Calculated properties

With GGA-PBEsol, we obtain for NiAuCu2In8 (I4/mmm) an atomic volume of 21 Å³/atom.
With GGA-PBEsol, we obtain for Ag2HgSiS3Te (Cm) an atomic volume of 23 Å³/atom.
Calculations on C18H22Al2O4Se2 (P-1) (at 2 GPa) with r2SCAN+D3(BJ) yield an atomic volume of 9 Å³/atom. Experiment gives C18H22Al2O4Se2 (P-1) at ambient pressure a volume of 11.39 Å³/atom (163 K, diffraction).
Calculations on IrPtAg2Al4 (P4mm) (+1.5% uniaxial strain along [100]) with MS-PBEl yield an atomic volume of 15 Å³/atom.
Calculations on MoCoNi2Si5 (Imm2) with GFN1-xTB (tight binding) yield an atomic volume of 15 Å³/atom.
Calculations on MgPd5Al4 (P4/mmm) (-2% biaxial strain in the (100) plane) with GGA-PBEsol yield an atomic volume of 14 Å³/atom.
With r²SCAN, we obtain for LiNbIrAl (F-43m) an atomic volume of 14 Å³/atom.
With GFN1-xTB (tight binding), we obtain for In4AlP4Sb (Imm2) (-1.5% biaxial strain in the (001) plane) an atomic volume of 26 Å³/atom.